formula	space group	case	theory	remark	result	lab value
hexagonal Al4SiC4	-	-	QSGW with the vertex	-	vertex-corrected QSGW band gap 2.59 eV; minimum vertical gap Eg,dir at the vertex-corrected QSGW level 3.28 eV	band gap 2.5 eV (hexagonal wurtzite-type Al4SiC4, phase modulated spectroscopic ellipsometry), smallest direct gap 3.2 eV (hexagonal wurtzite-type Al4SiC4, phase modulated spectroscopic ellipsometry)
Ra5ScO6	C2/m	(11-1) surface	r2SCAN	on (11−1), next to O and Ra, at a higher saddle than the lowest, with the bond at 0.94 Å	ETS for H2 dissociation in r2SCAN 0.25 eV	-
Cu2ZnGeTe2S2	C2	-	HSE06	-	E_f -0.4 eV/atom	-
Ti2Co3Pt3	Pmmm	elements: metals	r2SCAN	-	energy cost of the most favourable interchange of two atoms of different species -0.06 eV	-
α-ZrSi	Pnma	(210) surface	r2SCAN	-	surface energy per unit area 1.6 J m-2	-
CdNi2O4	I4_1/amd	-	r2SCAN+U+rVV10	-	G 40 GPa; Young's modulus 110 GPa	-
KNaGeO3	Pna2_1	-	r2SCAN	-	self-trapped hole (STH) level above Ev 2.19 eV; self-trapping energy EST of a hole 0.94 eV	-
Ni5Cu3	R-3m	-	r2SCAN	-	E_f 0.0 eV/atom	-
Na2Ti2Sb2O	I4/mmm	-	r2SCAN+rVV10	-	elongation of the equilibrium morphology 1; degree of flatness of the equilibrium particle shape 2.37; surface area fraction of the dominant form on the equilibrium crystal shape 50 %; Wulff-averaged surface energy 0.609 J m-2; formation energy of a 5 nm nanoparticle -1.151 eV/atom; sphericity of the Wulff shape 0.82	-
ZnCrO4	Cmcm	-	r2SCAN	-	volume per atom 12 Å³/atom	-
MoRu4Al3	Im-3m	-	r2SCAN	-	net spin moment 0.0 μB per atom	-
wurtzite ZnS	P6_3mc	oxygen in an interstitial position (O_{i})	r2SCAN, against HSE06's band edges	-	defect donor level below the conduction band edge 2.91 eV; acceptor energy level EA measured from the top of the valence band 2.37 eV; energy separation between the deepest defect level and the nearest band edge 1.07 eV	-
Zr3WN6	R3	-	HSE06	-	calculated direct band gap 2.29 eV; calculated band gap including spin-orbit coupling 2.23 eV	-
Y4N3	C2/m	-	r2SCAN	-	net spin moment 0.0 μB per atom	-
AgZnGaTe3	Cm	-	r2SCAN	-	volume per atom 30 Å³/atom	-
Ag2Au5	C2/c	(11-3) surface	r2SCAN	-	surface energy per unit area 1.0 J m-2	-
BaAu2SiSe4	I222	-	r2SCANh	-	volume per atom 28 Å³/atom	-
Ta6ReAu(201) surface	Pm-3	-	r2SCAN+rVV10	-	work function φ 4.5 eV	-
Zn4BeS5	I-4	-	r2SCAN	-	crystal density 3.88 g/cm³; energy above the lowest-energy combination of other phases 9 meV/atom; atomization energy per atom 3.45 eV/atom	-
Zr3Mn2Ni4	P-1	(001) surface	BEEF-vdW, on RPBE's structures	-	BEEF-vdW oxygen adsorption energy E_ads -2.30 eV	-
TaRu7	P-6m2	dilute Ga solute	r2SCAN	-	dilute heat of solution of Ga -0.60 eV; enthalpy of solution of Ga at saturation 0.96 eV; volume change per Ga solute atom 0.7 Å3	-
Ti2NbMo2(01-15) surface	R-3m	-	r2SCAN	-	surface energy per unit area 2.4 J m-2	-
Hg3Se2S	Imm2	-	r2SCAN+rVV10	-	volume per atom 28 Å³/atom	-
HoRh	Pm-3m	-	r2SCAN	-	E_f -1.0 eV/atom	formation enthalpy -174 kJ/mol (298 K, high temperature calorimetry)
SrCaSi	Pnma	-	HSE06	-	net spin moment 0.0 μB per atom	-
HfTiZnN	Cmcm	-	r2SCAN	-	G 114 GPa; Young's modulus 280 GPa	-
ThSnSe	P4/nmm	-	HSE06	-	calculated bandgap energy 0.0 eV	-
LiIrGa2	Fm-3m	-	r2SCAN+rVV10	-	crystal density 10.37 g/cm³; energy above the lowest-energy combination of other phases -13 meV/atom; atomization energy per atom 4.35 eV/atom; Fermi-level density of states 0.35 per eV per atom	-
Y5Au2Si2	Cmce	-	r2SCAN	-	volume per atom 24 Å³/atom	-
TbTiSi	P4/nmm	-	r2SCAN	-	volume per atom 21 Å³/atom	volume 20.44 Å³/atom (diffraction)
Ti2Ni3Si(10-12) surface	P6_3/mmc	-	r2SCAN	-	molecular H2O adsorption energy (DFT, r2SCAN) -1.03 eV	-
NaSbP2S6	P2_1	-	HSE06	-	calculated bandgap energy 3.0 eV	-